With GGA-PBE, we obtain for orthorhombic Nb₂ZrHf₂N₅ in Immm a calculated E_gap of 0.00 eV.
With PET-OMat-S (machine-learned potential), we obtain for hexagonal NiMg₂ (+2.4% biaxial strain in the (11-20) plane) a V/N of 17.5 Å^3/atom. Experiment gives unstrained NiMg2 (P6222) a volume of 17.25 Å³/atom (diffraction).
Calculations on orthorhombic ordered Zr₀.₅Ti₀.₅Si in Pmmm with MACE-MPA-0 (machine-learned potential) yield a V/N of 16.6 Å^3/atom.
With r²SCAN, we obtain for trigonal Al₂BiLaO₆ in P3̄m1 (on the lattice of LaYAl2O6) an average nearest-neighbour interatomic distance of 1.932 angstrom and an average distance from the Bi site to its 6 nearest neighbors of 2.330 angstrom.
Calculations on a sheet of MoW₂S₃Se₃ (+3.6% uniaxial strain in its plane, at right angles to a shortest lattice vector, other dimensions held) with GGA-PBEsol (remark: doubtful) yield an ionization potential (IP) of 5.44 eV.
With SevenNet-l3i5+D3(BJ) (machine-learned potential), we obtain for CaBaSn2O6 in P4/mmm an E_form of -2.25 eV atom⁻¹.
Calculations on Ti2CoNiSi2 in Amm2 (-3% biaxial strain in the (010) plane) with GGA-PBEsol yield a V/N of 12.2 Å^3/atom.
Calculations on wurtzite GaAs with GGA-PBE yield a V/N of 24.0 Å^3/atom. Experimentally, GaAs (F-43m) has a volume of 22.59 Å³/atom (diffraction).
With GGA-PBEsol, we obtain for rock-salt NbC a θD from elastic constants of 772.9 K. As measured, it has a Debye temperature of 761 K (NaCl type, calorimetric).
With GGA-PBE, we obtain for η2-CuAl a shortest center-to-vertex distance in the Al coordination polyhedron of 2.407 angstrom and a maximum first-shell bond length around aluminum of 3.086 angstrom.
Calculations on trigonal ordered Ge₀.₇₅Sn₀.₂₅ in P3̄m1 (+0.8% biaxial strain in the (0001) plane) with SevenNet-l3i5 (machine-learned potential) (remark: without LO-TO splitting) yield an ω_max(Γ) of 217 1/cm.
With r²SCAN, we obtain for cubic NiGe in Pm3̄m an average DOS within approximately ±0.2 eV of the Fermi level of 0.490 states/eV per atom and an average vF of 6.674 10⁵ m/s.
With PW91, we obtain for beta-MoGe₂ in I4/mmm (at 3 GPa) a V/N of 15.2 Å^3/atom. Experimentally, MoGe2 (Pnma) at ambient pressure has a volume of 15.65 Å³/atom (diffraction).
Calculations on orthorhombic In₂Sc₂YN₅ in Imm2 (+2% biaxial strain in the (001) plane) with optB88-vdW yield a calculated smallest direct gap of 1.074 eV.
Calculations on a sheet of WS₂ (+3% biaxial strain in its plane) with HSE yield a calculated smallest direct gap of 2.018 eV.
With revPBE, we obtain for trigonal YLuO₃ in P3m1 an orientationally averaged effective hole mass (harmonic average) of 0.926 m₀.